CoPt$_{2}$NiAl$_{4}$ (space group Amm2), +3% isotropic strain within the (001) plane by PET-OMat-S (machine-learned potential) -> volume 13.8 Å³ per atom
NbSSe (space group P$\bar{6}$m2) by PBE+D3(BJ) -> lattice constant a 3.359 Å, lattice constant c 11.83 Å, density 5.860 g/cm³, mean distance to the nearest neighbour 2.530 Å
hexagonal BaVSe$_{3}$ by GGA-PBE -> lattice constant a 7.016 Å, lattice constant c 6.003 Å, density 5.518 g/cm³, mean distance to the nearest neighbour 2.719 Å, shortest distance from Ba to its first shell of neighbours 3.508 Å, longest distance from Ba to its first shell of neighbours 3.620 Å [expt.: a = 6.999, c = 5.862 Å (295 K)]
GeSc$_{2}$Se$_{2}$Te$_{2}$ (space group I$\bar{4}$m2), (001) biaxial strain, ε$_{∥}$ = +1.6%, ε$_{⊥}$ = 0 by SevenNet-l3i5 (machine-learned potential) -> energy relative to the unstrained cell 5.076 meV/atom, mean in-plane stress, positive in tension 1.813 GPa
Ta$_{3}$MoS$_{5}$Se$_{3}$ (space group Cm) by LDA (remark: doubtful) -> density of states within about 0.4 eV of the Fermi level 0.550 states/eV per atom
Zn$_{6}$S$_{3}$Se$_{2}$Te (space group P3m1) by GGA-PBE -> volume 22.8 Å³ per atom
Na3Sb (space group P63/mmc), on the lattice of Na3As by PET-OMAD-S (machine-learned potential) -> bulk modulus 35 GPa
LiAg2Al (space group Fm-3m), on the lattice of LiAg2In by GGA-PBE -> bulk modulus 34 GPa